Experimentally, C20H10N2 (P-1) at ambient pressure has a volume of 10.24 Å³/atom (100 K, diffraction). According to PET-OMat-S+D3(BJ) (machine-learned potential), triclinic C20H10N2 in P-1 (under 6 GPa) has a volume of 8 Å³ per atom.
At the LDA level, WC-type NbN in P-6m2 (+2.25% shear strain between [1-100] and [0001]) shows a density of states within about 0.2 eV of the Fermi level of 0.131 states/eV per atom.
At the HSE level, hexagonal Ni3N in P6322 shows a density of states within about 0.2 eV of the Fermi level of 0.327 states/eV per atom, a shear modulus (Hill average) of 80.71 GPa, a Young's modulus (Hill average) of 214.4 GPa, an elastic constant C11 of 305.5 GPa, an elastic constant C12 of 152.6 GPa and an elastic constant C13 of 160.0 GPa.
According to GGA-PBEsol, orthorhombic LiNi2 in Imma has an energy of formation of 0.1 eV per atom.
According to MACE-MPA-0 (machine-learned potential), Mo2CrSi6 in C222 has an energy of formation of -0.4 eV per atom.
At the GGA-PBEsol level, RbAlAsH in P63mc (on the lattice of RbAlPH) shows a hole mass (harmonic mean over directions) of 0.339 m_e, a shear modulus (Hill average) of 25.47 GPa, a Young's modulus (Hill average) of 64.87 GPa, an elastic constant C11 of 93.18 GPa and an elastic constant C12 of 45.06 GPa.
At the GFN1-xTB (tight binding) level, NbW3S4Se4 in Imm2 (+1% uniaxial strain along [001]) shows a density of states within about 0.4 eV of the Fermi level of 0.383 states/eV per atom, an energy relative to the unstrained cell of 0.889 meV/atom and a uniaxial stress, positive in tension of 1.552 GPa.
According to rVV10, triclinic C9H6FNO3Se in P-1 (with the lattice vectors of C9H6FNO3S) (remark: doubtful) has a mean electron mass of 6.40 electron masses.
At the r²SCAN level, trigonal Cd5ZnS3Se3 in P3m1 ((10-10) biaxial strain, ε∥ = -2.25%, ε⊥ = 0) shows a calculated band gap of 1.2 eV.
At the SCAN level, tetragonal Ni5Cu in P4/mmm shows a density of states within about 0.2 eV of the Fermi level of 1.080 states/eV per atom, a spin polarisation near the Fermi level of -74.36 % and a largest spin moment on one atom of 0.784 μB.
According to BEEF-vdW, orthorhombic Ni2RhAl5 in Imm2 has a density of states within about 0.2 eV of the Fermi level of 0.330 states/eV per atom.
According to GGA-PBEsol, cubic Au3Si in Pm-3m has a bulk modulus of 149 GPa.